{"formula": "tungsten trioxide", "sg": "P-42_1m", "case": "+1.2% biaxial strain in the (001) plane", "xc": "r2SCAN meta-GGA", "remark": "doubtful", "conduction-band effective mass [mₑ]": 0.43, "lab value": "unstrained WO3 (P21/c): electron mass = 0.9 m_e (298 K, approximate value)"}
{"formula": "Ti2NF2I", "sg": "Pmmm", "xc": "DFT-LDA", "D(E) averaged from about 0.2 eV below to about 0.2 eV above EF [states/eV per atom]": 0.388}
{"formula": "γ-GaSe", "sg": "R3m", "case": "-1.2% biaxial strain in the (0001) plane", "xc": "r²SCAN+D3(BJ)", "cell length a [Å]": 3.709, "unit-cell parameter c [Å]": 24.24, "crystallographic density Dx [g/cm^3]": 5.129, "mean nearest-neighbor separation [Å]": 2.436, "distance from gallium to the closest atom in its first coordination shell [Å]": 2.428, "longest Ga bond length in the first coordination shell [Å]": 2.444, "lab value": "unstrained GaSe (phase not stated): density = 5.03 g/cm³ (298 K); unstrained GaSe (γ (3R), R3m): a = 3.755, c = 23.91 Å"}
{"formula": "CdI2-type hafnium diselenide", "xc": "PET-OMat-S+D3(BJ) (machine-learned potential)", "bulk modulus B [GPa]": 40}
{"formula": "YInB2N4", "sg": "Cm", "xc": "DFT (PBE)", "remark": "without LO-TO splitting", "highest-frequency Γ mode without LO–TO splitting [cm-1]": 1243}
{"formula": "SiGe", "sg": "P3m1", "xc": "GFN1-xTB (tight binding)", "remark": "without LO-TO splitting", "highest-frequency Γ mode without LO–TO splitting [cm-1]": 433, "lab value": "Si0.5Ge0.5 (diamond-type random alloy, Fd-3m): highest zone-centre phonon = 490 cm⁻¹ (film, 300 K, Raman scattering)"}
{"formula": "Ca2OTe", "sg": "R-3m", "xc": "SevenNet-0 (machine-learned potential)", "stiffness matrix element C11 [GPa]": 56.93, "stiffness matrix element C12 [GPa]": 53.49, "stiffness matrix element C13 [GPa]": 30.38, "stiffness matrix element C33 [GPa]": 88.41, "stiffness matrix element C44 [GPa]": 28.90}
{"formula": "MnFe2CoPd8", "sg": "Pmm2", "xc": "MACE-MPA-0 (machine-learned potential)", "softest optical mode frequency at q = 0 (negative if unstable) [cm-1]": 76.29}